DFT results

- SnTa3Se6Te2 (space group P3m1), at 4.5 GPa: hybrid DFT (HSE06) DOS within ~0.4 eV of E$_F$ 0.418 states/eV per atom
- Bi$_2$Ag$_2$CuFr$_3$ (space group C2/m), constrained to the Fr$_3$CuAg$_2$Sb$_2$ lattice: hybrid DFT (HSE06) computed smallest valence-to-conduction band gap at the same k-point 1.719 eV
- CaMgHg2Zn3S7 (space group Cm): hybrid DFT (HSE06) mean atomic volume 23.3 Å³/atom
- BaSiS$_3$ (space group C2/m), constrained to the BaSiSe$_3$ lattice: GLLB-SC directionally averaged hole effective mass (harmonic mean) 2.285 m0
- Li2PtH6 (space group Fm-3m): rSCAN (remark: doubtful: it includes the strain energy of another functional's geometry) formation enthalpy -0.42 eV atom⁻¹
- epsilon-Bi$_2$O$_3$ (space group Pccn), +1% axial strain in the [100] direction: evGW0@PBEsol computed smallest valence-to-conduction band gap at the same k-point 3.196 eV, median energy of optical transitions 6.984 eV [experiment: unstrained Bi2O3 (β, tetragonal, P-421c): band gap = 2.58 eV]
- Ge$_4$Sn$_2$S$_3$Se$_3$ (space group Cm): MACE-MPA-0 (machine-learned potential) (remark: doubtful: it relaxed to a cell whose proportions differ from the given one's by over 8%) bulk modulus K 24 GPa
- C$_4$H$_{10}$Se (space group P2$_1$), at 3 GPa: DFT-LDA directionally averaged hole effective mass (harmonic mean) 3.501 m0
- alpha-Na$_2$CO$_3$, ε$_{biax}$ = -0.5% in the (0001) plane: PET-OMat-S (machine-learned potential) strain-induced change in total energy 0.248 meV/atom, average in-plane stress (σ$_{xx}$ + σ$_{yy}$)/2 (tensile > 0) -0.629 GPa
- Zn$_2$CoSc$_3$ (space group P4/mmm): WC DOS within ~0.2 eV of E$_F$ 0.720 states/eV per atom, spin polarization near the Fermi level 3.10 %, maximum atom-resolved spin moment 0.666 μ_B
- Ge2MnTe4 (space group R-3m): r2SCAN+rVV10 formation enthalpy -0.21 eV atom⁻¹
- Al$_3$Cu$_8$CoTi$_4$ (space group P4/mmm), at 4 GPa: DFT (PBEsol) mean atomic volume 12.8 Å³/atom
- Hf2Nb2WC5 (space group R3m), R3m order with 10% unlike pairs: DFT (PBEsol) formation enthalpy -0.63 eV atom⁻¹
- epsilon-TiO: DFT (PBEsol) mean atomic volume 10.1 Å³/atom [experiment: TiO (Fm-3m): volume = 9.11 Å³/atom (diffraction)]
- Ir$_2$Ge$_3$ (space group C2/c): PET-OMat-S (machine-learned potential) mean atomic volume 18.1 Å³/atom
- C$_6$H$_4$ClNO (space group P2$_1$), ε$_{biax}$ = +2% in the (100) plane: DD-r2SCANH computed smallest valence-to-conduction band gap at the same k-point 3.605 eV
- VClBr$_3$ (space group Pmn2$_1$): rev-vdW-DF2 formation enthalpy -1.10 eV atom⁻¹
- HfW2Si2C5 (space group R3m): hybrid DFT (HSE06) computed energy gap 0.00 eV
- Nb$_2$VCr$_2$N$_5$ (space group P1): hybrid DFT (HSE06) (remark: doubtful) total magnetic moment per atom 0.41 μ_B/atom
- UK$_2$O$_4$ (space group Cmmm): r2SCAN50 computed smallest valence-to-conduction band gap at the same k-point 7.803 eV
- Sn$_2$SiGe$_5$C$_2$ (space group Cm), +2% (001) biaxial strain, out-of-plane dimension fixed: DFT (r2SCAN) ⟨d$_{NN}$⟩ 2.236 Å, shortest bond length from Sn to its first coordination sphere 2.275 Å, distance from Sn to its farthest first-shell neighbor 2.689 Å
- Sn$_2$Pb$_4$S$_3$Se$_3$ (space group Cm): hybrid DFT (HSE06) formation enthalpy -0.51 eV atom⁻¹
- Fe$_2$Si$_8$As$_3$P$_5$ (space group P1), P1 configuration, 42% heteroatomic pairs: hybrid DFT (HSE06) density 4.007 g cm⁻³, ⟨d$_{NN}$⟩ 2.261 Å, cell parameter a 6.111 Å, unit cell dimension b 6.290 Å, cell length c 8.625 Å
- Pb$_2$Cu$_2$Mg$_3$P$_4$ (space group P-3m1): DFT (r2SCAN) formation enthalpy -0.38 eV atom⁻¹